Calculated properties

TiSe2 (space group P42/nmc); GFN1-xTB (tight binding) (remark: doubtful); volume 20 Å³ per atom [lab value: TiSe2 (P-3m1): volume = 21.60 Å³/atom (diffraction)]
monoclinic MgCdPb₂O₄ (space group Pm); MACE-MPA-0+D3(BJ) (machine-learned potential); volume 18 Å³ per atom
orthorhombic SnGe₂O₆ (space group C222); DFT (r2SCAN); volume 18 Å³ per atom
orthorhombic Mn₃PtPdNi (space group Pmm2); DFT-PBEsol (remark: not the ground state); volume 14 Å³ per atom
trigonal CdZn₃S₂Se₂ (space group P3m1), under biaxial strain of -2.4% in the (0001) plane; SevenNet-l3i5 (machine-learned potential); volume 23 Å³ per atom
CsCl-type TiZn; PW91; volume 15 Å³ per atom
cubic Cs₂ScTlCl₆ (space group Fm3̄m), under biaxial strain of -0.8% in the (001) plane; DFT-PBEsol; volume 32 Å³ per atom
hexagonal NbSSe (space group P6̄m2); DFT (LDA); volume 19 Å³ per atom
Cd3MnAs2I2 (space group P3m1), spins ferromagnetic; DFT (LDA); volume 30 Å³ per atom
hexagonal SiO₂ (space group P6₂22), under biaxial strain of +1% in the (112̄0) plane; PET-OMat-S (machine-learned potential); volume 14 Å³ per atom [lab value: unstrained SiO2 (P6222): volume = 13.23 Å³/atom (diffraction)]
rhombohedral SiGe (space group R3̄m); GFN1-xTB (tight binding); volume 23 Å³ per atom
SrPbTi2O6 (space group P4mm); SevenNet-l3i5 (machine-learned potential); volume 13 Å³ per atom
α-CsSnI3 (space group Pm-3m), -1.6% uniaxial strain along [001]; PET-OMAD-S (machine-learned potential); volume 45 Å³ per atom [lab value: unstrained CsSnI3 (Pnma): volume = 43.59 Å³/atom (300 K, diffraction)]
zinc blende SnGe, under 6 GPa; DFT (r2SCAN); volume 26 Å³ per atom
SnS2 (space group P63/mmc); optB88-vdW; volume 23 Å³ per atom
orthorhombic Ga₃Al₂P₃As₂ (space group Imm2); GFN1-xTB (tight binding); volume 22 Å³ per atom
Mo6PtAl (space group Pm-3), -3% uniaxial strain along [110]; PET-OMat-S (machine-learned potential); volume 15 Å³ per atom
In2GaAl3N3As3 (space group Cm); DFT (r2SCAN); volume 18 Å³ per atom
defect chalcopyrite CdAl₂S₄ (space group I4̄); revPBE; volume 24 Å³ per atom [lab value: volume = 22.82 Å³/atom (diffraction)]
monoclinic Ge₃Hf₃N₈ (space group Pm); DFT-PBEsol; volume 15 Å³ per atom
Sc3AlN4 (space group C2/m), -1.6% biaxial strain in the (001) plane; PET-OMat-S (machine-learned potential); volume 11 Å³ per atom
hexagonal MoP, +1.6% [0001] uniaxial strain; PET-OMAD-S (machine-learned potential); volume 14 Å³ per atom [lab value: unstrained MoP (P-6m2): volume = 14.35 Å³/atom (diffraction)]
trigonal Mg₂SSe (space group P3m1); PET-MAD-S 1.6 (machine-learned potential); volume 24 Å³ per atom
WC-type NbN; DFT-PBE; volume 11 Å³ per atom [lab value: volume = 10.44 Å³/atom (diffraction)]
orthorhombic NbSi₂ (space group Cmcm); DFT-PBEsol; volume 15 Å³ per atom [lab value: NbSi2 (P6222): volume = 14.60 Å³/atom (diffraction)]
monoclinic Hg₂Mn₃O₈ (space group C2/m); CHGNet 0.3.0 (machine-learned potential); volume 13 Å³ per atom
C-type La₂O₃, under biaxial strain of +0.8% in the (111) plane; r2SCAN+D3(BJ); volume 18 Å³ per atom [lab value: unstrained La2O3 (Ia-3): volume = 18.62 Å³/atom (diffraction)]
trigonal InGaAlN₃ (space group P3m1); PET-MAD-S 1.6+D3(BJ) (machine-learned potential); volume 12 Å³ per atom
PbPdF4 (space group I4/mcm); DFT-PBE; volume 16 Å³ per atom
monoclinic SnSi₃S₈ (space group C2); revPBE+D3(BJ) (remark: doubtful: it relaxed to a cell whose proportions differ from the given one's by over 8%); volume 22 Å³ per atom
La2CoFeO6 (space group Fm-3m); PET-OMat-S (machine-learned potential); volume 12 Å³ per atom
tetragonal LaTaO₄ (space group I4̄m2), +0.5% [110] uniaxial strain; PET-MAD-S 1.6 (machine-learned potential); volume 16 Å³ per atom [lab value: unstrained LaTaO4 (Cmc21): volume = 13.61 Å³/atom (diffraction)]